First-principles data

| formula | space group | functional | result | measured |
|---|---|---|---|---|
| Ag2ZnSiTe4 | I-4 | QSGW with the vertex | QP energy gap at the vertex-corrected QSGW level 1.89 eV; minimum vertical gap E$_{g}$,dir at the vertex-corrected QSGW level 1.89 eV | - |
| Mg$_{2}$ZnO$_{3}$ | No. 71 | QSGW with the vertex | QP energy gap at the vertex-corrected QSGW level 6.50 eV; minimum vertical gap E$_{g}$,dir at the vertex-corrected QSGW level 7.14 eV | - |
| sphalerite ZnTe | - | QSGW with the vertex | QP energy gap at the vertex-corrected QSGW level 2.78 eV; minimum vertical gap E$_{g}$,dir at the vertex-corrected QSGW level 2.78 eV | band gap = 2.25 eV (sphalerite, at Γ), band gap = 2.25 eV (zinc blende) |
| InGa$_{7}$Sb$_{8}$ | No. 216 | QSGW with the vertex | QP energy gap at the vertex-corrected QSGW level 0.70 eV | - |
| Ga7AlAs8 | F-43m | QSGW with the vertex | QP energy gap at the vertex-corrected QSGW level 1.85 eV | - |
| In$_{3}$GaP$_{4}$ | No. 215 | QSGW with the vertex | QP energy gap at the vertex-corrected QSGW level 1.64 eV; minimum vertical gap E$_{g}$,dir at the vertex-corrected QSGW level 1.64 eV | In0.75Ga0.25P (P63mc): band gap = 1.6 eV (nanostructure, 10 K, photoluminescence assigned to band-to-band emission) |
| GeSiS4 | I-4 | QSGW with the vertex | QP energy gap at the vertex-corrected QSGW level 4.44 eV; minimum vertical gap E$_{g}$,dir at the vertex-corrected QSGW level 4.62 eV | - |
| Rb$_{2}$Sn$_{2}$O$_{3}$ | No. 166 | QSGW with the vertex | QP energy gap at the vertex-corrected QSGW level 3.00 eV; minimum vertical gap E$_{g}$,dir at the vertex-corrected QSGW level 3.00 eV | - |
| LiCdBO$_{3}$ | No. 2 | QSGW with the vertex | QP energy gap at the vertex-corrected QSGW level 6.20 eV; minimum vertical gap E$_{g}$,dir at the vertex-corrected QSGW level 6.20 eV | - |
| Mg2Si | Fm-3m | QSGW with the vertex | QP energy gap at the vertex-corrected QSGW level 0.69 eV; minimum vertical gap E$_{g}$,dir at the vertex-corrected QSGW level 2.54 eV | band gap = 0.8 eV (approximate value), smallest direct gap = 2.1 eV (fluorite, Γ15 to Γ1 transition, from optical spectra) |
| HgCd$_{5}$O$_{6}$ | No. 12 | QSGW with the vertex | QP energy gap at the vertex-corrected QSGW level 0.99 eV; minimum vertical gap E$_{g}$,dir at the vertex-corrected QSGW level 1.00 eV | - |
| zinc-blende AlSb | - | QSGW with the vertex | QP energy gap at the vertex-corrected QSGW level 2.03 eV; minimum vertical gap E$_{g}$,dir at the vertex-corrected QSGW level 2.53 eV | band gap = 1.6 eV (sphalerite, 298 K), smallest direct gap = 2.3 eV (300 K) |
| NaTaN$_{2}$ | No. 166 | QSGW with the vertex | QP energy gap at the vertex-corrected QSGW level 2.67 eV; minimum vertical gap E$_{g}$,dir at the vertex-corrected QSGW level 3.30 eV | - |
| MgHfN$_{2}$ | No. 141 | QSGW with the vertex | QP energy gap at the vertex-corrected QSGW level 2.42 eV; minimum vertical gap E$_{g}$,dir at the vertex-corrected QSGW level 2.42 eV | - |
| K$_{3}$SbSeS$_{3}$ | No. 161 | QSGW with the vertex | QP energy gap at the vertex-corrected QSGW level 4.39 eV; minimum vertical gap E$_{g}$,dir at the vertex-corrected QSGW level 4.39 eV | - |
| diamond-cubic Ge | No. 227 | QSGW with the vertex | QP energy gap at the vertex-corrected QSGW level 0.88 eV; minimum vertical gap E$_{g}$,dir at the vertex-corrected QSGW level 0.94 eV | - |